vdW-DF2 run on Cu₇InO₄ (No. 12) finished: average volume per atom = 16.1 Å3/atom
BKS (force field) run on quartz (O₂Si) (No. 154), +2% biaxial strain in the (0001) plane finished: average volume per atom = 13.2 Å3/atom [lab value: unstrained O2Si (P3221): volume = 12.54 Å³/atom (diffraction)]
PET-MAD-S 1.6 (machine-learned potential) run on CdZnO2 (Cm), +2% biaxial strain in the (001) plane, other dimensions held finished: strain energy = 8.352 meV atom⁻¹, ⟨σ∥⟩ (tension positive) = 4.683 GPa
DFT-PBE run on N₂NbTa (No. 10), at 6 GPa finished: DOS near EF (about ±0.4 eV) = 0.411 states/eV per atom
DFT-PBE run on GeO₃Ti (No. 221) finished: E_f = -1.97 eV atom⁻¹
DFT (LDA) run on Zr3Sc (Pm-3m) finished: average volume per atom = 21.5 Å3/atom
optB88-vdW run on BaF₆Te (No. 43), +2% uniaxial strain along [010] (remark: doubtful) finished: average electron effective mass = 3.99 m₀
PET-OMat-S (machine-learned potential) run on ScGaO3 (P63/mmc), +2% biaxial strain in the (0001) plane, other dimensions held finished: strain energy = 11.12 meV atom⁻¹, ⟨σ∥⟩ (tension positive) = 7.446 GPa
MACE-MPA-0 (machine-learned potential) run on Mg2Cd3Zn3O8 (P3m1), +2.4% uniaxial strain along [0001] finished: average volume per atom = 14.1 Å3/atom
DFT-PBE run on BaPd2SbBi (Pmm2), -2.4% biaxial strain in the (001) plane finished: a-axis lattice constant = 4.752 Å, unit cell dimension b = 4.761 Å, lattice parameter c = 11.28 Å, density ρ = 8.863 g cm⁻³, average nearest-neighbor distance = 2.918 Å, minimum distance from Pd to its nearest neighbors = 2.716 Å
DFT-PBEsol run on TiPtSi (Pnma), +1% biaxial strain in the (010) plane (remark: without LO-TO splitting) finished: highest Γ-point phonon frequency = 442 cm⁻¹
DFT-PBEsol run on Hf4CoIr3Sb4 (P-43m) finished: hole eff. mass (directional harmonic avg.) = 0.352 m₀
WC run on CGeSZn (No. 25) (remark: doubtful: the gap is so narrow that the bands may be inverted) finished: hole eff. mass (directional harmonic avg.) = 0.569 m₀
DFT-PBEsol run on Ge₃Se₂SnTe₂ (No. 12) finished: a-axis lattice constant = 13.70 Å, unit cell dimension b = 4.126 Å, lattice parameter c = 7.130 Å, density ρ = 6.271 g cm⁻³, average nearest-neighbor distance = 2.849 Å, interaxial angle β in the conventional cell = 100.0 °
PET-OMAD-S (machine-learned potential) run on Os₄Sb₁₂Y (No. 204) (remark: without LO-TO splitting) finished: highest Γ-point phonon frequency = 206 cm⁻¹
CHGNet 0.3.0+D3(BJ) (machine-learned potential) run on AsInO₄ (No. 152), +2.4% biaxial strain in the (0001) plane finished: strain energy = 2.491 meV atom⁻¹, ⟨σ∥⟩ (tension positive) = 0.768 GPa
DFT-r2SCAN run on CN₂Ta₃ (No. 12), +1% uniaxial strain along [100], other dimensions held finished: calculated energy gap = 0.00 eV
TPSS run on OSr (No. 194), started as wurtzite finished: average volume per atom = 20.6 Å3/atom [lab value: OSr (Fm-3m): volume = 17.19 Å³/atom (298 K, diffraction)]
SevenNet-l3i5 (machine-learned potential) run on O₈SiSn₃ (No. 65), at 5 GPa finished: average volume per atom = 11.1 Å3/atom
DFT-PBEsol run on GaAl2BAs4 (P3m1) finished: density ρ = 4.390 g cm⁻³, average nearest-neighbor distance = 2.312 Å, a-axis lattice constant = 3.844 Å, lattice parameter c = 12.84 Å, mean first-shell distance ⟨R⟩ for the As site = 2.368 Å
SCAN run on AlGaN₂ (No. 156), P3m1 order with 17% unlike pairs (remark: doubtful: it includes the strain energy of another functional's geometry) finished: energy difference ΔE with respect to the P3m1 arrangement having 33% dissimilar-atom pairs = -0.075 meV atom⁻¹
DFT-PBEsol run on LiNaS₂ (No. 156) finished: a-axis lattice constant = 4.220 Å, lattice parameter c = 9.838 Å, density ρ = 2.058 g cm⁻³, average nearest-neighbor distance = 2.443 Å
DFT-PBE run on PbFCl-type BaClF, +2.4% biaxial strain in the (001) plane finished: calculated direct band gap = 5.549 eV
vdW-DF2 run on LiBiO2 (P4mm), +4.5% biaxial strain in the (100) plane finished: average volume per atom = 16.4 Å3/atom [lab value: unstrained LiBiO2 (Ibam): volume = 14.51 Å³/atom (diffraction)]
PBE+D3(BJ) run on InGaSSe (P3m1), +3% biaxial strain in the (0001) plane (remark: doubtful: the gap is so narrow that the bands may be inverted) finished: average electron effective mass = 0.07 m₀
r2SCAN+rVV10 run on hexagonal diamond Si finished: compression modulus = 98 GPa [lab value: Si (diamond structure, Fd-3m): bulk modulus = 102 GPa (single crystal)]
DFT (LDA) run on Se₄SnTi (No. 164) finished: stiffness matrix element C33 = 64.75 GPa, stiffness matrix element C44 = 14.48 GPa, ν_VRH = 0.287
DFT-PBEsol run on Ba2HfTiO6 (P4/mmm), at 1.5 GPa finished: average volume per atom = 13.3 Å3/atom
DFT-PBE run on CoMoSi (No. 216) finished: lowest optical-branch frequency at the BZ center (negative for an imaginary mode) = 260.9 cm⁻¹
DFT-PBEsol run on C, 2D slab, -1.5% biaxial strain in its plane finished: strain energy = 16.33 meV atom⁻¹, average in-plane stress σ2D (+ tensile, − compressive) = -6.803 N/m
DFT-PBEsol run on BiCuLi₂ (No. 225) finished: lowest optical-branch frequency at the BZ center (negative for an imaginary mode) = 51.34 cm⁻¹
DFT-PBEsol run on CoFe (No. 166), -1.5% uniaxial strain along [0001] (remark: doubtful) finished: DOS near EF (about ±0.2 eV) = 1.278 states/eV per atom, spin polarization P close to the Fermi level = -37.40 %